First-principles data

With r²SCAN, we obtain for Mn2GaC (C2/m) a cell volume per atom of 11.4 Å3/atom.
Calculations on ZrRu$_{2}$Ge (P4/mmm) with PBEsol yield a cell volume per atom of 15.0 Å3/atom.
Calculations on GaN (R3m) (+1.6% biaxial strain in the (0001) plane) with GFN1-xTB (tight binding) yield a cell volume per atom of 13.2 Å3/atom. As measured, unstrained GaN (P63mc) has a volume of 11.52 Å³/atom (diffraction).
Calculations on HfIn$_{3}$N$_{4}$ (Pm-3m) with HSE06 yield a cell volume per atom of 12.7 Å3/atom.